Within HSE06, the (110) surface of MgO2 (Pa-3) (3.4 Å film) is found to have a theoretical band gap of 5.1 eV. Experimentally, MgO2 (Pa-3) has an optical gap of 4.41 eV (nanostructure, UV-Vis absorption).